Calculations on MgSc$_2$O(11$\bar{2}$0) surface in R3m (t$_{film}$ = 9.6 Å) with r²SCAN+D3(BJ) yield a calculated band gap of 0.00 eV.
Calculations on IrRh$_2$Ni$_2$Al$_5$(11$\bar{2}$0) surface in R3m (t$_{film}$ = 6.2 Å) with HSE yield a calculated band gap of 0.00 eV.
Calculations on MgTi$_2$Mo(110) surface in P4/mmm (t$_{film}$ = 4.5 Å) with r²SCAN yield a calculated band gap of 0.00 eV.
Calculations on CsLiCdO$_2$(010) surface in P$\bar{1}$ (t$_{film}$ = 16.9 Å) with HSE yield a calculated band gap of 2.62 eV.
Calculations on Bi5SbTe2S7 in Cm with r²SCAN+D4 yield a calculated band gap of 0.67 eV.
With HSE, we obtain for Na$_3$LuCl$_6$ in R$\bar{3}$ a calculated band gap of 6.87 eV.
With HSE, we obtain for a (111) film of Y$_2$Ni$_6$B (ca. 9 Å thick, in the ordered crystal's own setting, outermost Y sites occupied by La) a calculated band gap of 0.00 eV.
With HSE, we obtain for Nb$_8$Ni$_3$Pt in C2/m a calculated band gap of 0.00 eV.
Calculations on CaLa$_2$Ru(100) surface in C2/m (t$_{film}$ = 12.6 Å) with GGA-PBEsol yield a calculated band gap of 0.00 eV.
Calculations on Ba4MgCuGe4O14 in P-4 with HSE yield a calculated band gap of 3.98 eV.
With HISS, we obtain for CuBiO3 in P21/c a calculated band gap of 2.28 eV.
Calculations on CoCu$_3$Al$_4$(110) surface in P4/mmm (t$_{film}$ = 10.3 Å) with HSE yield a calculated band gap of 0.00 eV.
With HSE12s, we obtain for Ti$_2$MoPd(110) surface in Fm$\bar{3}$m (t$_{film}$ = 8.8 Å) a calculated band gap of 0.00 eV.
With BLYP, we obtain for LaCuCoP$_2$(100) surface in I$\bar{4}$m2 (t$_{film}$ = 7.9 Å) a calculated band gap of 0.00 eV.
Calculations on Sn2BO3Br in P321 with DD-r²SCANH yield a calculated band gap of 3.92 eV.
With HSE, we obtain for PbAl$_2$ZrO$_6$(10$\bar{1}$0) surface in P$\bar{3}$m1 (t$_{film}$ = 6.0 Å) a calculated band gap of 3.29 eV.
Calculations on LaZnAsN(11$\bar{2}$0) surface in R3m (t$_{film}$ = 5.9 Å) with HSE yield a calculated band gap of 0.00 eV.
Calculations on SnSc2Te4 in F222 with r²SCAN yield a calculated band gap of 0.46 eV.
With TM, we obtain for NbCoSi(001) surface in P4/nmm (t$_{film}$ = 12.3 Å) a calculated band gap of 0.00 eV.
Calculations on MnPd$_2$In(110) surface in Fm$\bar{3}$m (t$_{film}$ = 4.5 Å) with HSE yield a calculated band gap of 0.00 eV.
With HSEsol, we obtain for Li2UN2 in P-3m1 (remark: doubtful) a calculated band gap of 1.16 eV.
With optB86b-vdW, we obtain for a (0001) film of AcAt$_3$ (thickness t ≈ 12 Å) a calculated band gap of 2.31 eV.
With sX-LDA, we obtain for a (110) film of Ba2AuSb (about 12 Å thick (on the ordered crystal's own axes), with Bi for the outermost Sb) a calculated band gap of 0.41 eV.
With B3PW91, we obtain for SnSeS in Pc a calculated band gap of 2.66 eV. Measurements on SnSeS (alloy, P-3m1) find a band gap of 1.59 eV (nanostructure, diffuse reflectance).